Simulation summary

orthorhombic FeCo<sub>2</sub>Pd in Pmmm, #47 by r2SCAN → N(E) within ~0.2 eV of E<sub>F</sub> 0.855 states/eV per atom, Fermi velocity averaged over the Fermi surface 3.209 10⁵ m/s, spin polarization near the Fermi level -68.16 %, maximum local spin moment 2.867 μB
orthorhombic Cu<sub>3</sub>Al in Pmmn, #59 by PBE → N(E) within ~0.2 eV of E<sub>F</sub> 0.333 states/eV per atom
trigonal TiTaC in P3m1, #156 by RPBE → N(E) within ~0.2 eV of E<sub>F</sub> 0.960 states/eV per atom, Fermi velocity averaged over the Fermi surface 2.699 10⁵ m/s
TaTi3Si4 in Pmmm, +4.5% biaxial strain in the (001) plane, other dimensions held by LAK → N(E) within ~0.2 eV of E<sub>F</sub> 0.570 states/eV per atom
Pd2In2Bi in P3m1, on the lattice of Ni2In2Bi by PBEsol → N(E) within ~0.2 eV of E<sub>F</sub> 0.360 states/eV per atom
4H hexagonal metallic silver, P63/mmc starting geometry by PBE → N(E) within ~0.2 eV of E<sub>F</sub> 0.278 states/eV per atom, Hill shear modulus 27.90 GPa, E<sub>VRH</sub> 75.95 GPa, ΔE vs. FCC 3.28 meV per atom, Poisson's ratio (Voigt–Reuss–Hill average) 0.361, aggregate compressional wave velocity V<sub>P</sub> 3.575 km s⁻¹; vs experimental value: Ag (Fm-3m): shear modulus = 27 GPa (approximate), Young's modulus = 75.8 GPa (298 K), Poisson's ratio = 0.37 (polycrystal, 295 K), longitudinal speed of sound = 3.65 km/s (polycrystal, 295 K)
monoclinic HfMoS<sub>3</sub> in P2<sub>1</sub>/m, #11 by r2SCAN → N(E) within ~0.2 eV of E<sub>F</sub> 0.263 states/eV per atom
monoclinic SnTa<sub>3</sub>CGe<sub>3</sub> in Cm, #8 by SCAN → N(E) within ~0.2 eV of E<sub>F</sub> 0.344 states/eV per atom